Calculated properties

| compound | space group | case | theory | result | measured |
|---|---|---|---|---|---|
| mercury difluoride (HgF$_{2}$) | Fm-3m, No. 225 | - | DFT (LDA) | Hill-averaged Poisson ratio 0.425; polycrystalline longitudinal sound velocity 3.861 km s⁻¹; transverse acoustic velocity v$_{T}$ in polycrystalline form 1.395 km s⁻¹; Debye temperature from elastic constants 197.8 K | - |
| lithium iodide (LiI) | Fm-3m, No. 225 | - | DFT (PBE) | Hill-averaged Poisson ratio 0.242; polycrystalline longitudinal sound velocity 2.991 km s⁻¹; transverse acoustic velocity v$_{T}$ in polycrystalline form 1.745 km s⁻¹; Debye temperature from elastic constants 191.3 K | Poisson's ratio = 0.262 (NaCl structure, polycrystal, 298 K, Voigt-Reuss-Hill average of single-crystal constants, from single-crystal elastic constants), longitudinal speed of sound = 2.85 km/s (298 K), transverse speed of sound = 1.608 km/s (isotropic speed), Debye temperature = 178 K (rocksalt, from elastic constants, low-temperature limit) |
| zinc-blende AlAs | F-43m | at 8 GPa | DFT (PBEsol) | Hill-averaged Poisson ratio 0.329; polycrystalline longitudinal sound velocity 6.233 km s⁻¹; transverse acoustic velocity v$_{T}$ in polycrystalline form 3.148 km s⁻¹; Debye temperature from elastic constants 381.9 K | AlAs (F-43m) at ambient pressure: longitudinal speed of sound = 5.7 km/s (approximate, derived from GaAs/AlAs superlattice line frequencies with elastic model, along growth axis, Raman folded acoustic phonons); AlAs (sphalerite, F-43m) at ambient pressure: Debye temperature = 417 K; AlAs (zincblende, F-43m) at ambient pressure: Poisson's ratio = 0.26 |
| half-Heusler PdScSb | - | - | PET-OMAD-S (machine-learned potential) | Hill-averaged Poisson ratio 0.310; polycrystalline longitudinal sound velocity 4.687 km s⁻¹; transverse acoustic velocity v$_{T}$ in polycrystalline form 2.461 km s⁻¹; Debye temperature from elastic constants 298.1 K | - |
| rock-salt lanthanum monophosphide | - | - | DFT (PBEsol) | Hill-averaged Poisson ratio 0.251; polycrystalline longitudinal sound velocity 5.148 km s⁻¹; transverse acoustic velocity v$_{T}$ in polycrystalline form 2.968 km s⁻¹; Debye temperature from elastic constants 328.3 K | - |
| cubic SrF2 | Fm-3m | - | DFT (PBEsol) | Hill-averaged Poisson ratio 0.299; polycrystalline longitudinal sound velocity 5.256 km s⁻¹; transverse acoustic velocity v$_{T}$ in polycrystalline form 2.815 km s⁻¹; Debye temperature from elastic constants 371.5 K | Poisson's ratio = 0.29 (cubic, 293 K, polycrystal average from single-crystal data), longitudinal speed of sound = 5.435 km/s (fluorite), transverse speed of sound = 2.857 km/s (fluorite, 298 K, Hill average of single-crystal constants, ultrasonic pulse), Debye temperature = 378 K (cubic, single crystal) |
| B20 ruthenium monosilicide | - | - | DFT (PBEsol) | Hill-averaged Poisson ratio 0.293; polycrystalline longitudinal sound velocity 6.755 km s⁻¹; transverse acoustic velocity v$_{T}$ in polycrystalline form 3.654 km s⁻¹; Debye temperature from elastic constants 517.8 K | - |
| rock-salt rubidium bromide | - | under 3 GPa | DFT (PBE) | Hill-averaged Poisson ratio 0.357 | RbBr (Fm-3m) at ambient pressure: Poisson's ratio = 0.267 (298.15 K) |
| rock-salt caesium chloride | - | - | DFT (PBEsol) | Hill-averaged Poisson ratio 0.304; polycrystalline longitudinal sound velocity 2.647 km s⁻¹; transverse acoustic velocity v$_{T}$ in polycrystalline form 1.405 km s⁻¹; Debye temperature from elastic constants 135.5 K | CsCl (CsCl structure, Pm-3m): longitudinal speed of sound = 2.839 km/s (polycrystal, derived from elastic constants and density, VRH average); CsCl (CsCl type, Pm-3m): transverse speed of sound = 1.594 km/s (286 K, Hill average from single-crystal constants, ultrasonic pulse); CsCl (Pm-3m): Debye temperature = 168 K; CsCl (cubic, Pm-3m): Poisson's ratio = 0.27 (293 K, polycrystal average from single-crystal data) |
| L12 SnPt$_{3}$ | - | - | DFT (PBEsol) | Hill-averaged Poisson ratio 0.367; polycrystalline longitudinal sound velocity 4.204 km s⁻¹; transverse acoustic velocity v$_{T}$ in polycrystalline form 1.927 km s⁻¹; Debye temperature from elastic constants 256.2 K | - |
| rock-salt lead monotelluride | - | - | DFT (LDA) | Hill-averaged Poisson ratio 0.249; polycrystalline longitudinal sound velocity 3.219 km s⁻¹; transverse acoustic velocity v$_{T}$ in polycrystalline form 1.862 km s⁻¹; Debye temperature from elastic constants 193.1 K | Poisson's ratio = 0.26, longitudinal speed of sound = 2807 m/s, or 2.807 km/s, transverse speed of sound = 1610 m/s (300 K, ultrasonic pulse-echo), Debye temperature = 130 K (calorimetric) |
| elemental rhodium (Rh) | - | - | DFT (PBEsol) | Hill-averaged Poisson ratio 0.255; polycrystalline longitudinal sound velocity 6.479 km s⁻¹; transverse acoustic velocity v$_{T}$ in polycrystalline form 3.717 km s⁻¹; Debye temperature from elastic constants 515.9 K | Poisson's ratio = 0.26 (fcc, 293 K), longitudinal speed of sound = 6190 m/s, transverse speed of sound = 3.64 km/s (polycrystal), Debye temperature = 480 K (compiled low-temperature limit) |
| cadmium(II) telluride (CdTe) | - | - | DFT (PBEsol) | Hill-averaged Poisson ratio 0.348; polycrystalline longitudinal sound velocity 3.213 km s⁻¹; transverse acoustic velocity v$_{T}$ in polycrystalline form 1.552 km s⁻¹; Debye temperature from elastic constants 160.0 K | Poisson's ratio = 0.4, longitudinal speed of sound = 3.4 km/s (zincblende, 300 K), transverse speed of sound = 1.7 km/s (zincblende, 300 K), Debye temperature = 161 K (calorimetric, low-temperature heat capacity) |
| CaAuSb | F-43m | - | DFT (PBEsol) | Hill-averaged Poisson ratio 0.293; polycrystalline longitudinal sound velocity 3.692 km s⁻¹; transverse acoustic velocity v$_{T}$ in polycrystalline form 1.997 km s⁻¹; Debye temperature from elastic constants 226.6 K | - |
| cubic BAs | F-43m | at 12 GPa | DFT (PBE) | Hill-averaged Poisson ratio 0.191; polycrystalline longitudinal sound velocity 8.146 km s⁻¹; transverse acoustic velocity v$_{T}$ in polycrystalline form 5.033 km s⁻¹; Debye temperature from elastic constants 704.2 K | BAs (cubic, F-43m) at ambient pressure: Poisson's ratio = 0.22; BAs (zincblende, F-43m) at ambient pressure: Debye temperature = 800 K |
| PtHfSi | F-43m, No. 216 | ε$_{biax}$ = +1.2% in the (001) plane | DFT (PBEsol) | Hill-averaged Poisson ratio 0.317; polycrystalline longitudinal sound velocity 4.645 km s⁻¹; transverse acoustic velocity v$_{T}$ in polycrystalline form 2.403 km s⁻¹; Debye temperature from elastic constants 302.5 K | - |
| CsCl-type ruthenium monoaluminide | - | - | DFT (PBE) | Hill-averaged Poisson ratio 0.275; polycrystalline longitudinal sound velocity 6.657 km s⁻¹; transverse acoustic velocity v$_{T}$ in polycrystalline form 3.708 km s⁻¹; Debye temperature from elastic constants 515.6 K | Poisson's ratio = 0.28 (polycrystal, experimental column of Table 8) |
| barium dihydride (BaH$_{2}$) | Fm-3m, No. 225 | - | DFT (PBEsol) | Hill-averaged Poisson ratio 0.257; polycrystalline longitudinal sound velocity 3.790 km s⁻¹; transverse acoustic velocity v$_{T}$ in polycrystalline form 2.167 km s⁻¹; Debye temperature from elastic constants 262.4 K | - |
| zinc-blende AlP | F-43m | at 4.5 GPa | DFT (PBEsol) | Hill-averaged Poisson ratio 0.310; polycrystalline longitudinal sound velocity 8.182 km s⁻¹; transverse acoustic velocity v$_{T}$ in polycrystalline form 4.290 km s⁻¹; Debye temperature from elastic constants 530.7 K | AlP (F-43m) at ambient pressure: Debye temperature = 687 K (300 K) |
| rock-salt LiCl | Fm-3m | - | DFT (PBE) | Hill-averaged Poisson ratio 0.236; polycrystalline longitudinal sound velocity 5.352 km s⁻¹; transverse acoustic velocity v$_{T}$ in polycrystalline form 3.146 km s⁻¹; Debye temperature from elastic constants 403.2 K | Poisson's ratio = 0.245 (298 K), longitudinal speed of sound = 5.26 km/s (298 K), transverse speed of sound = 3.108 km/s (rock salt, 300 K, Hill average of single-crystal constants, ultrasonic pulse), Debye temperature = 429 K (NaCl structure, from elastic constants, near 0 K) |
| GaAl2BN4 | I-42m | +1.6% biaxial strain in the (100) plane | DFT (PBEsol) | Hill-averaged Poisson ratio 0.227; polycrystalline longitudinal sound velocity 9.903 km s⁻¹; transverse acoustic velocity v$_{T}$ in polycrystalline form 5.882 km s⁻¹; Debye temperature from elastic constants 915.2 K | - |
| ZnO | F-43m | at 6 GPa | DFT (PBE) | Hill-averaged Poisson ratio 0.393; polycrystalline longitudinal sound velocity 5.968 km s⁻¹; transverse acoustic velocity v$_{T}$ in polycrystalline form 2.503 km s⁻¹; Debye temperature from elastic constants 369.4 K | ZnO (P63mc) at ambient pressure: Poisson's ratio = 0.36 (polycrystal, 298 K); ZnO (wurtzite, P63mc) at ambient pressure: transverse speed of sound = 2945 m/s, or 2.945 km/s, Debye temperature = 416 K (extrapolated to 0 K); ZnO (zincite, P63mc) at ambient pressure: longitudinal speed of sound = 6.4 km/s |
| AlB$_{3}$N$_{4}$ | P-43m, No. 215 | - | DFT (PBEsol) | Hill-averaged Poisson ratio 0.192; theoretical Vickers hardness (H$_{v}$, empirical model) 36.83 GPa; polycrystalline longitudinal sound velocity 13.63 km s⁻¹; transverse acoustic velocity v$_{T}$ in polycrystalline form 8.418 km s⁻¹; Debye temperature from elastic constants 1448 K | - |
| δ-hafnium(III) nitride | - | - | PET-OMAD-S (machine-learned potential) | Hill-averaged Poisson ratio 0.248; polycrystalline longitudinal sound velocity 5.822 km s⁻¹; transverse acoustic velocity v$_{T}$ in polycrystalline form 3.369 km s⁻¹; Debye temperature from elastic constants 495.1 K | Poisson's ratio = 0.25 (cubic), Debye temperature = 421 K (calorimetric) |